Simulation summary

Ge3Si in P-6m2, uniaxially strained by -1.5% along [0001] | LDA | energy relative to the unstrained cell 2.578 meV/atom | uniaxial stress, positive in tension -2.489 GPa
body-centered cubic Ta | PBEsol | bulk modulus 209 GPa; vs measured: bulk modulus 200 GPa
Fe3Pd4Ni2Si3 in P-3m1 | PBE | volume 13 Å³ per atom
Ag2PbGeTe4 in Ama2 | r2SCAN | electron effective mass 0.73 electron masses
CsSr2AsI2 in P-6m2 | PBE (remark: doubtful: it includes the strain energy of another functional's geometry) | formation energy -1.4 eV per atom
CoNiBr4, nanosheet, in-plane εxx = εyy = +2.25% | HSE06 | calculated band gap 2.9 eV
A-site-ordered spinel CuGaCr4S8 | MACE-MPA-0 (machine-learned potential) | volume 18 Å³ per atom
4H-Au in P63/mmc | r2SCAN (remark: without LO-TO splitting) | highest zone-center phonon 135 cm⁻¹
body-centered cubic Mo | PBE | density 10.10 g/cm³ | mean distance to the nearest neighbour 2.736 Å | lattice constant a 3.159 Å | mean distance from the Mo site to its 8 nearest neighbours 2.736 Å; vs measured: density 10.2 g/cm³ (bcc, 298 K), a = 3.146 Å (X-ray powder camera)
Bi3Sb in Pm, +2.25% uniaxial strain along [001], other dimensions held | HSEsol | calculated band gap 0.0 eV
SnSe2, nanosheet, +2.4% in-plane uniaxial strain perpendicular to the shortest lattice vector, other dimensions fixed | WC | energy relative to the unstrained cell 4.320 meV/atom | uniaxial stress, positive in tension 1.447 N/m
SiSn in Cm, (010) biaxial strain, ε = +1% | PBEsol | calculated band gap 0.0 eV